DFT results

1. Ni2AlFe (space group P4/mmm): PBE lattice constant a 2.676 Å, lattice constant c 6.577 Å, density 7.061 g/cm³, mean distance to the nearest neighbour 2.496 Å, shortest distance from Fe to its first shell of neighbours 2.528 Å, longest distance from Fe to its first shell of neighbours 2.676 Å
2. NiTiSi2 (space group P4/mmm): PBEsol lattice constant a 3.777 Å, lattice constant c 3.501 Å, density 5.412 g/cm³, mean distance to the nearest neighbour 2.575 Å, shortest distance from Ni to its first shell of neighbours 2.575 Å, longest distance from Ni to its first shell of neighbours 2.670 Å
3. BAlPSb (space group R3m), at 4 gigapascals: PBEsol lattice constant a 3.120 Å, lattice constant c 24.00 Å, density 4.692 g/cm³, mean distance to the nearest neighbour 2.143 Å, mean distance from the P site to its 3 nearest neighbours 1.893 Å
4. IrCoAl4 (space group Cmmm), +0.75% uniaxial strain along [100]: PBEsol lattice constant a 5.458 Å, lattice constant b 8.365 Å, lattice constant c 4.161 Å, density 6.277 g/cm³, mean distance to the nearest neighbour 2.476 Å, shortest distance from Ir to its first shell of neighbours 2.497 Å
5. beta-Mo2HfO8 (space group C2/c): PBEsol lattice constant a 11.48 Å, lattice constant b 7.771 Å, lattice constant c 7.392 Å, density 5.924 g/cm³, mean distance to the nearest neighbour 1.828 Å, β of the conventional cell 122.1 °; vs measured: a = 11.414, b = 7.91, c = 7.439 Å (powder X-ray diffraction, on the paper's own axes)
6. AsAl3B2N6 (space group P3m1), at 6 gigapascals: rev-vdW-DF2 lattice constant a 2.890 Å, lattice constant c 15.25 Å, density 3.938 g/cm³, mean distance to the nearest neighbour 1.724 Å, shortest distance from B to its first shell of neighbours 1.508 Å, longest distance from B to its first shell of neighbours 1.723 Å
7. Ti2SrBaO6 (space group Cm), ε_[100] = +1%, uniaxial: PBEsol lattice constant a 5.650 Å, lattice constant b 5.592 Å, lattice constant c 7.839 Å, density 5.587 g/cm³, mean distance to the nearest neighbour 2.057 Å, shortest distance from Sr to its first shell of neighbours 2.673 Å
8. BeBrCl (space group Ima2): r2SCAN+D3(BJ) lattice constant a 5.358 Å, lattice constant b 5.408 Å, lattice constant c 10.03 Å, density 2.841 g/cm³, mean distance to the nearest neighbour 2.080 Å, shortest distance from Cl to its first shell of neighbours 2.025 Å
9. Ga2TeSe (space group P3m1), P3m1 order with 40% unlike pairs: PBE+D3(BJ) lattice constant a 3.939 Å, lattice constant c 16.14 Å, density 5.300 g/cm³, mean distance to the nearest neighbour 2.513 Å
10. tetragonal SnK2Br6, (001) biaxial strain, ε = +1.2%: PBE lattice constant a 7.641 Å, lattice constant c 11.08 Å, density 3.471 g/cm³, mean distance to the nearest neighbour 2.842 Å, shortest distance from Sn to its first shell of neighbours 2.653 Å, longest distance from Sn to its first shell of neighbours 2.655 Å; vs measured: unstrained SnK2Br6 (phase not stated): density = 3.783 g/cm³
11. WMoRh3Al7 (space group P312): PBE lattice constant a 4.950 Å, lattice constant c 8.442 Å, density 7.206 g/cm³, mean distance to the nearest neighbour 2.643 Å
12. TiMg2SiO6 (space group R3), ε_[0001] = +2%, uniaxial: PBE lattice constant a 4.948 Å, lattice constant c 14.00 Å, density 3.703 g/cm³, mean distance to the nearest neighbour 1.876 Å, shortest distance from Ti to its first shell of neighbours 1.900 Å, longest distance from Ti to its first shell of neighbours 2.062 Å
13. Fe17Lu2C3 (space group R-3m): PBE lattice constant a 8.545 Å, lattice constant c 12.50 Å
14. YSc2N3 (space group I4/mmm): PBEsol lattice constant a 3.274 Å, lattice constant c 13.79 Å, density 4.961 g/cm³, mean distance to the nearest neighbour 2.215 Å, shortest distance from Y to its first shell of neighbours 2.315 Å, longest distance from Y to its first shell of neighbours 2.376 Å
15. Cs4Ge3S3 (space group Fmm2), at 0.5 GPa: r2SCAN lattice constant a 8.898 Å, lattice constant b 10.30 Å, lattice constant c 15.64 Å, density 3.917 g/cm³, mean distance to the nearest neighbour 2.818 Å, shortest distance from S to its first shell of neighbours 2.210 Å
16. Al3Cu3Ni (space group Cm): PBEsol lattice constant a 8.742 Å, lattice constant b 3.099 Å, lattice constant c 6.408 Å, density 6.333 g/cm³, mean distance to the nearest neighbour 2.480 Å, β of the conventional cell 94.03 °
17. BiSbSeTe2, sheet, +1.5% uniaxial strain along a shortest lattice vector: PBEsol lattice constant a 4.272 Å, lattice constant b 7.280 Å, mean distance to the nearest neighbour 2.975 Å, height between the outermost atoms 7.088 Å, shortest distance from Bi to its first shell of neighbours 3.029 Å, longest distance from Bi to its first shell of neighbours 3.055 Å
18. CrV3O4F4 (space group Ama2): PBE+U lattice constant a 12.42 Å, lattice constant b 6.677 Å, lattice constant c 6.654 Å
19. WRu3O8 (space group R-3), (0001) biaxial strain, ε = +0.8%: PBEsol lattice constant a 6.888 Å, lattice constant c 8.461 Å, density 8.813 g/cm³, mean distance to the nearest neighbour 1.979 Å, shortest distance from W to its first shell of neighbours 1.970 Å, longest distance from W to its first shell of neighbours 1.970 Å
20. Al2Mo3Ti3C4 (space group P3m1): PBE lattice constant a 3.039 Å, lattice constant c 18.69 Å, density 5.925 g/cm³, mean distance to the nearest neighbour 2.224 Å, shortest distance from Mo to its first shell of neighbours 2.104 Å, longest distance from Mo to its first shell of neighbours 2.224 Å
21. LiZr4N4Cl4 (space group R-3m): PBE+D3(BJ) lattice constant a 3.637 Å, lattice constant c 56.14 Å, density 4.412 g/cm³, mean distance to the nearest neighbour 2.298 Å, shortest distance from Zr to its first shell of neighbours 2.068 Å, longest distance from Zr to its first shell of neighbours 2.230 Å
22. TiPbO4 (space group Cmmm), (001) biaxial strain, ε = -1.2%: LDA lattice constant a 6.658 Å, lattice constant b 6.681 Å, lattice constant c 3.160 Å, density 7.539 g/cm³, mean distance to the nearest neighbour 1.970 Å, shortest distance from Ti to its first shell of neighbours 1.913 Å
23. CaMg9Co2 (space group P6/mmm), -0.8% uniaxial strain along [1-100]: PBEsol lattice constant a 8.738 Å, lattice constant c 3.969 Å, density 2.371 g/cm³, mean distance to the nearest neighbour 2.711 Å, shortest distance from Mg to its first shell of neighbours 2.525 Å, longest distance from Mg to its first shell of neighbours 3.254 Å
24. ZrHfO4 (space group R-3m), at 8 gigapascals: PBEsol lattice constant a 3.537 Å, lattice constant c 17.33 Å, density 8.850 g/cm³, mean distance to the nearest neighbour 2.162 Å, shortest distance from O to its first shell of neighbours 2.158 Å, longest distance from O to its first shell of neighbours 2.175 Å